TASK predicts that the (110) surface of MgHgSe2 in I-42d (8.5 Å film) has an E_vac − E_VBM of 6.14 eV.
DFT-r2SCAN gives the (010) face of HfPdSb in Pnma (film 10.9 angstroms in thickness) an E_vac − EF of 4.19 eV.
DFT (LDA) predicts that the (110) face of Ta8Sn in I4/mmm (film 6.9 angstroms in thickness) has a mean density of states in a window of roughly ±0.2 eV centred on EF of 1.436 states/eV per atom.
DFT-PBEsol gives Cl substituting for O in Ba2LaRuO6 in R-3 (1 in 18) (remark: not the ground state) a total spin moment ms of the cell of 8 μ_B and a largest on-site spin moment of 1.549 μ_B.
vdW-DF-cx predicts that a neutral Sb-on-Br antisite in Sr3SbBr3 in Pm-3m (28-atom cell) (remark: doubtful: the moment doesn't fit the electron count, so bands are partly filled on this k-mesh) has a total spin moment ms of the cell of 1.818 μ_B and a largest on-site spin moment of 1.170 μ_B.
DFT-HSE06 predicts that V(Al)⁰ in RuPtAl2 in P4/mmm (supercell size: 32 atoms) has a mean density of states in a window of roughly ±0.4 eV centred on EF of 0.139 states/eV per atom.
PET-OMAD-S (machine-learned potential) gives BaCaZn in P4/nmm an atomic volume of 34.1 Å³/atom.
DFT-r2SCAN predicts that the (001) face of PtNi2B in Cmcm (film 10.5 angstroms in thickness) has a surface formation energy of 2.06 J/m².
MACE-MPA-0 (machine-learned potential) predicts that Ti substituting for Mn in Cu2InMnSe4 in I-42m (1 in 4) has an energy of substitution of -1.40 eV.
optB88-vdW gives the (001) face of NiSiO3 in C2/c (film 7.3 angstroms in thickness) a magnetization M of 0.40 μ_B/atom.
DFT-r2SCAN gives the (001) surface of Co2Ge in P4/nmm (5.8 Å film) an E_vac − EF of 4.61 eV.
Experimentally, TiNi2Ga (Fm-3m) has a formation enthalpy of -170 kJ/mol, or -0.4405 eV/atom (298 K, direct reaction calorimetry). DFT-PBEsol predicts that TiNi2Ga in P4/mmm has a heat of formation of -0.45 eV per atom.